crystal  symmetry  experimental value  method  elastic shear modulus [GPa]  elastic modulus [GPa]
BaCoO$_2$  P3$_1$21, trigonal  -  r²SCAN  31  83
Cu$_2$LaMg$_4$  P4$_2$/mnm, tetragonal  -  r²SCAN  23  61
PbPd$_9$Ti$_2$  P4/mmm, tetragonal  -  r²SCAN  74  194
AgCuZnGeTe4  I-4  -  r²SCAN  20  54
Ge$_7$Ir$_3$  Im-3m, cubic  -  r²SCAN  100  249
K$_2$Pt$_3$Te$_4$  Fmmm, orthorhombic  -  r2SCAN+rVV10  10  28
MnO$_{56}$P$_{16}$W$_7$  P-1, triclinic  -  r2SCAN+U  42  102
OPrS  Cmce, orthorhombic  -  r²SCAN  46  119
ZrTiN2  P4/mmm  -  r²SCAN  174  429
BaCl$_4$Cs$_2$  I-42d, tetragonal  -  r2SCAN+rVV10  10  27
MgO$_4$Te  P2$_1$/c, monoclinic  -  r²SCAN  96  238
Nb2Fe3Co  P63/mmc  -  r²SCAN  80  206
Li4CuAgGe2  I-42d  -  r2SCAN+rVV10  39  98
Co$_8$Ga  I4/mmm, tetragonal  -  r²SCAN  90  234
Ag$_4$Mg$_3$  I4/mmm, tetragonal  -  r²SCAN  28  74
Fe$_4$O$_9$Ti$_2$  P1, triclinic  -  r2SCAN+U  72  192
InP$_3$  R-3m, rhombohedral  -  r2SCAN+rVV10  28  74
CsHgTe  Immm, orthorhombic  -  r²SCAN  9  22
HfO$_2$  Pca2$_1$, orthorhombic  HfO2 (P21/c): shear modulus 109.2 GPa (powder, sonic resonance at room temperature); HfO2 (phase not stated): Young's modulus 220 GPa  r²SCAN  119  302
CdMg$_2$S$_3$  Cmc2$_1$, orthorhombic  -  r²SCAN  19  53
O$_7$W$_2$Y$_2$  R3m, rhombohedral  -  r²SCAN  55  151
S$_3$SeZn$_4$  P-43m, cubic  -  r2SCAN+rVV10  34  88
DyCu3S3  R-3  -  r²SCAN  39  101
Rh2Ge  Fm-3m  -  r²SCAN  43  121